Calculated properties

DFT-HSE06 predicts that a neutral Mo-on-Se antisite in WMoS2Se2 [P-6m2] (24-atom cell) has a computed largest eigenvalue gap in the neighborhood of the Fermi level of 0.776 eV, a computed gap between the highest occupied and lowest unoccupied levels of 0.776 eV, a total spin moment per cell of 2 Bohr magnetons and a maximum atom-resolved spin moment of 2.048 Bohr magnetons. In the lab, WMoS2Se2 (alloy, P63/mmc) shows an optical gap of 1.74 eV (nanostructure, UV-Vis absorbance). DFT-PBEsol predicts that a neutral missing Se atom (v_Se) in ordered ZnS₀.₅Se₀.₅ [P-4m2] (-1% biaxial strain in the (001) plane, 32-atom supercell) has a computed largest eigenvalue gap in the neighborhood of the Fermi level of 1.631 eV and a computed gap between the highest occupied and lowest unoccupied levels of 1.631 eV.